DFT results

Within r²SCAN, monoclinic YbBeF₄ (P2₁/c, #14) is found to have a bulk over shear modulus of 2.28, a longitudinal sound speed of 4.50 km/s, a transverse sound speed of 2.37 km/s, a mean sound speed of 2.65 km/s, a Debye temperature of 347 K and a minimum lattice thermal conductivity of 1.0 W/(m K).

orthorhombic Mn₃CoRh₂As₃ (Amm2, #38) was studied in r²SCAN (remark: metallic, and in good metals electrons carry most of the heat), where its bulk over shear modulus equals 2.30, its longitudinal sound speed equals 4.85 km/s, its transverse sound speed equals 2.54 km/s, its mean sound speed equals 2.84 km/s, its Debye temperature equals 347 K and its minimum lattice thermal conductivity equals 0.93 W/(m K).

rhombohedral Zr₃TaN₄ (R3̄m, #166) was studied in r²SCAN (remark: metallic, and in good metals electrons carry most of the heat), where its bulk over shear modulus equals 1.76, its longitudinal sound speed equals 7.40 km/s, its transverse sound speed equals 4.21 km/s, its mean sound speed equals 4.68 km/s, its Debye temperature equals 614 K and its minimum lattice thermal conductivity equals 1.7 W/(m K).

Ba2FeS3 (Pnma) was studied in r²SCAN+rVV10, where its bulk over shear modulus equals 1.81, its longitudinal sound speed equals 4.42 km/s, its transverse sound speed equals 2.49 km/s, its mean sound speed equals 2.77 km/s, its Debye temperature equals 278 K and its minimum lattice thermal conductivity equals 0.59 W/(m K).

Within r²SCAN, Sr3Au4Al4 (I-43m) (remark: metallic, and in good metals electrons carry most of the heat) is found to have a bulk over shear modulus of 4.12, a longitudinal sound speed of 3.50 km/s, a transverse sound speed of 1.50 km/s, a mean sound speed of 1.69 km/s, a Debye temperature of 176 K and a minimum lattice thermal conductivity of 0.44 W/(m K).

Within r²SCAN, tetragonal dysprosium vanadate (I4₁/amd, #141) is found to have a bulk over shear modulus of 2.66, a longitudinal sound speed of 6.13 km/s, a transverse sound speed of 3.07 km/s, a mean sound speed of 3.44 km/s, a Debye temperature of 433 K and a minimum lattice thermal conductivity of 1.2 W/(m K).

monoclinic Ti₇In₃ (C2/m, #12) was studied in r²SCAN (remark: metallic, and in good metals electrons carry most of the heat), where its bulk over shear modulus equals 2.17, its longitudinal sound speed equals 5.22 km/s, its transverse sound speed equals 2.79 km/s, its mean sound speed equals 3.11 km/s, its Debye temperature equals 350 K and its minimum lattice thermal conductivity equals 0.86 W/(m K).

Within r²SCAN, orthorhombic HfAsTe (Immm, #71) (remark: metallic, and in good metals electrons carry most of the heat) is found to have a bulk over shear modulus of 1.32, a longitudinal sound speed of 4.27 km/s, a transverse sound speed of 2.62 km/s, a mean sound speed of 2.89 km/s, a Debye temperature of 305 K and a minimum lattice thermal conductivity of 0.66 W/(m K).

tetragonal SrPdZnSb₂ (P4/nmm, #129) was studied in r²SCAN (remark: metallic, and in good metals electrons carry most of the heat), where its bulk over shear modulus equals 3.29, its longitudinal sound speed equals 3.65 km/s, its transverse sound speed equals 1.70 km/s, its mean sound speed equals 1.91 km/s, its Debye temperature equals 197 K and its minimum lattice thermal conductivity equals 0.47 W/(m K).

rhombohedral Bi₂SnTe₄ (R3̄m, #166) was studied in r²SCAN+rVV10, where its bulk over shear modulus equals 1.52, its longitudinal sound speed equals 2.86 km/s, its transverse sound speed equals 1.69 km/s, its mean sound speed equals 1.88 km/s, its Debye temperature equals 172 K and its minimum lattice thermal conductivity equals 0.33 W/(m K). Experiment gives it a Debye temperature of 184 K (single crystal, calorimetric, T^3 term of low-temperature heat capacity).

Within r²SCAN, Y3Si5ON9 (Pbcm) is found to have a bulk over shear modulus of 1.57, a longitudinal sound speed of 8.96 km/s, a transverse sound speed of 5.26 km/s, a mean sound speed of 5.83 km/s, a Debye temperature of 760 K and a minimum lattice thermal conductivity of 2.1 W/(m K).

Ni3Pd2 (R-3m) was studied in r²SCAN (remark: metallic, and in good metals electrons carry most of the heat), where its bulk over shear modulus equals 2.37, its longitudinal sound speed equals 5.34 km/s, its transverse sound speed equals 2.77 km/s, its mean sound speed equals 3.10 km/s, its Debye temperature equals 397 K and its minimum lattice thermal conductivity equals 1.1 W/(m K).

Within r²SCAN, trigonal LaYNi₂Ga₂ (P3̄m1, #164) (remark: metallic, and in good metals electrons carry most of the heat) is found to have a bulk over shear modulus of 5.25, a longitudinal sound speed of 3.95 km/s, a transverse sound speed of 1.54 km/s, a mean sound speed of 1.75 km/s, a Debye temperature of 192 K and a minimum lattice thermal conductivity of 0.53 W/(m K).

rhombohedral C₂₁H₂₁OP (R3, #146) was studied in r²SCAN+rVV10, where its bulk over shear modulus equals 3.04, its longitudinal sound speed equals 3.59 km/s, its transverse sound speed equals 1.72 km/s, its mean sound speed equals 1.93 km/s, its Debye temperature equals 272 K and its minimum lattice thermal conductivity equals 0.88 W/(m K).

Within r²SCAN, trigonal Ti₅Mn₇ (P3̄m1, #164) (remark: metallic, and in good metals electrons carry most of the heat) is found to have a bulk over shear modulus of 0.91, a longitudinal sound speed of 5.06 km/s, a transverse sound speed of 3.38 km/s, a mean sound speed of 3.70 km/s, a Debye temperature of 453 K and a minimum lattice thermal conductivity of 1.1 W/(m K).

Within r²SCAN, cubic TaNi₄Rh (F4̄3m, #216) (remark: metallic, and in good metals electrons carry most of the heat) is found to have a bulk over shear modulus of 1.97, a longitudinal sound speed of 5.96 km/s, a transverse sound speed of 3.28 km/s, a mean sound speed of 3.66 km/s, a Debye temperature of 476 K and a minimum lattice thermal conductivity of 1.3 W/(m K).